Computed values

At the hybrid DFT (HSE06) level, cubic gadolinium stannate [Fd-3m] shows a calculated Eg of 4.53 eV. When it is measured, the band gap is 4.9 eV (experimental value quoted from Pei et al.).
According to r2SCAN+rVV10, tetragonal Al2GeTe [I-42d] has a highest principal lattice thermal conductivity (LTC) at 300 K from an r2SCAN phonon BTE calculation of 23.39 W/(m·K).
At the a photodiode's simulation (drift-diffusion, with HSE06's gap and AMSET on r2SCAN's bands) level, monoclinic Hg3ZrSe2Br6 [P21/c] shows a photodetector bandwidth of 0.84 GHz, a η × f_3dB of 0.84 GHz, a saturation photocurrent per unit area of 117.7 A/cm² and a quantum efficiency η at λ = 266 nm of 100 %.
At the r2SCAN+U level, LaCrO4 [P21/c] shows a crystallographic density Dx of 5.14 g/cm^3 and an E_compound − E_competing phases of -1 meV atom⁻¹.
At the DFT (r2SCAN) level, Ca2Rh3P [P4132] shows a ΔEf of -0.80 eV/atom.
At the r2SCAN+rVV10 level, monoclinic KTa2Te4 [C2/m] shows a crystallographic density Dx of 7.32 g/cm^3, an E_compound − E_competing phases of 7 meV atom⁻¹, a cohesive energy of 4.51 eV/atom and a density of states at the Fermi energy of 0.48 per eV per atom.
At the DFT (r2SCAN) level, orthorhombic Dy3GaTe2 [Immm] shows a ΔEf of -1.32 eV/atom.
At the r2SCAN+rVV10 level, tetragonal Ag2MgSnTe4 [I-42m] shows a net magnetic moment μ of 0.00 μ_B/atom.
According to DFT (PBEsol), Ir2Si [Pnma] has an average volume per atom of 13.3 A^3/atom.
According to r2SCAN+U, WO(PO4) [Pna21] has a calculated minimum vertical gap between the valence and conduction bands of 0.99 eV and a calculated fundamental gap including spin–orbit effects of 0.99 eV.
According to DFT (r2SCAN), cubic chromium sulfide bromide [F-43m] has a crystallographic density Dx of 4.02 g/cm^3, an E_compound − E_competing phases of 37 meV atom⁻¹ and a cohesive energy of 3.63 eV/atom. Measurements on CrSBr (Pmmn) find a density of 4.148 g/cm³ (single crystal, 100 K, X-ray density, single-crystal X-ray diffraction).
At the G₀W₀@r2SCAN (with r2SCAN's spin-orbit coupling added) level, monoclinic Mg2Cd2Te3Se [C2] shows a calculated direct bandgap Eg,dir (G0W0 with SOC) of 2.62 eV and a calculated minimum direct gap minus fundamental gap from G0W0 with spin-orbit coupling of 0.00 eV.
At the r2SCAN+U level, α-magnesium pyrovanadate shows an average volume per atom of 11.7 A^3/atom. Experiment gives Mg2V2O7 (P21/c) a volume of 11.74 Å³/atom (diffraction).
At the HSE06+D3 level, hexagonal germanium disulfide [P63mc] shows a calculated Eg of 1.27 eV. Experiment gives GeS2 (phase not stated) a band gap of 3.4 eV.
According to DFT (r2SCAN), rhombohedral Zr3NbCo8 [R3m] has a bulk modulus K of 175 GPa.
According to DFT (r2SCAN), orthorhombic Fe3Zn5 [Cmmm] has a bulk modulus K of 126 GPa.
At the HSE06, without spin-orbit coupling level, monoclinic MgAl6O10 [Cm] (wavelength: 250, thickness: 2000, diameter: 80, bias: 5, gap: HSE06, bands: semilocal) shows a calculated energy gap of the photodiode's absorbing layer of 5.53 eV.
At the DFT (r2SCAN) level, the (211) surface of cubic copper(I) tetracyanoborate [P-43m] shows a surface energy of 0.39 J m-2.
At the r2SCAN+rVV10 level, the (101) surface of triclinic Bi3VO7 [P-1] (remark: perhaps lowered by a distortion) shows a surface energy of 0.63 J m-2.
According to r2SCAN+rVV10, rhombohedral Dy3Se2 [R-3m] has a shear modulus μ of 40 GPa and a Young's modulus of 100 GPa.
According to perturbation theory (r2SCAN), MgCd2ZnSe4 [I-42m] (temperature: 600, bands: hse06, carriers: electrons, doping: 19) has an ε∞ (AMSET input) of 5.8.
According to r2SCAN+rVV10, orthorhombic TlSn2Te3 [Immm] has a spin polarization P of the electric current (P < 0 for minority spin) of 0.00 %, a square root of the Fermi-surface average of v_F² of 6.74 10⁵ m/s, a minimum plasma energy ħω_p over all directions of 3.35 eV, a resistivity–MFP product of 21.0 10⁻¹⁶ Ω m², a ρ0λ along the optimal transport axis of 13.6 10⁻¹⁶ Ω m² and a resistivity times electron mean free path along the axis where the product is largest of 28.9 10⁻¹⁶ Ω m².
At the r2SCAN, with HSE06's ε∞ level, orthorhombic YMoO3 [Pnma] shows a highest Γ-point phonon frequency including LO–TO splitting of 692 cm⁻¹ and a static birefringence Δn(0) of 0.563.
According to DFT (r2SCAN), the (100) surface of orthorhombic CaCuSi2 [Cmcm] has a vacuum work function of 3.60 eV.
At the r2SCAN+U level, monoclinic LiNi3AlO5 [C2/m] shows a r2SCAN+U BTE phonon MFP at 50% thermal conductivity accumulation at 300 K of 51.5 nm and a relative weight of four-phonon processes in the scattering of heat-conducting phonons at 300 K (r2SCAN+U Boltzmann transport) of 10.0 %.
At the Boltzmann equation in r2SCAN+rVV10 level, tetragonal Ga2GeTe [I-42d] shows an off-diagonal fraction κOD/κL at 300 K (BTE, r2SCAN) of 1.44 %, a κph anisotropy ratio (max/min, 300 K, r2SCAN-BTE) of 1.16, a lattice thermal conductivity along the least conductive direction at 300 K (BTE, r2SCAN) of 9.57 W/(m·K), a r2SCAN BTE mode-averaged phonon linewidth normalized by frequency at 300 K of 0.90 %, an average κL at 300 K (BTE, r2SCAN) of 10.56 W/(m·K) and a r²SCAN+rVV10 κl,avg at T = 300 K and grain size d = 20 nm of 2.68 W/(m·K).
According to DFT (PBEsol), the (100) surface of orthorhombic Nb4Cr2Si5 [Ibam] (spin-unpolarized) has a vacuum work function of 4.09 eV.
At the r2SCAN+U level, the (10-14) surface of alpha-ferric oxide shows a surface energy of 1.53 J m-2. Measurements on Fe2O3 (R-3c) find a mean surface energy of 1.35 J/m² (300 K).
According to DFT (r2SCAN), TmCo3Be2 [P6/mmm] has a ΔEf of -0.23 eV/atom.
According to r2SCAN+rVV10, orthorhombic SrAl2Se4 [Cccm] has a bulk modulus K of 37 GPa.
According to DFT (r2SCAN), orthorhombic PrSn2 [Cmmm] has an average volume per atom of 29.4 A^3/atom.
According to rev-vdW-DF2, orthorhombic silicon monosulfide [Cmc21] has a crystallographic density Dx of 2.26 g/cm^3 and an E_compound − E_competing phases of 62 meV atom⁻¹. Experimentally, SiS (phase not stated) has a density of 1.853 g/cm³ (288 K).